First-principles data

Compound	Symmetry	Functional	Result	experimental value
Co2B	I4/mcm, no. 140	r²SCAN	magnetic moment 0.89 μ_B/atom	saturation moment per atom = 0.5222 μB (single crystal, easy-axis spontaneous magnetization from Arrott-Belov plots)
In2GaV2Sb5	Imm2, no. 44	GGA-PBE	ΔE_f 0.18 eV/atom	-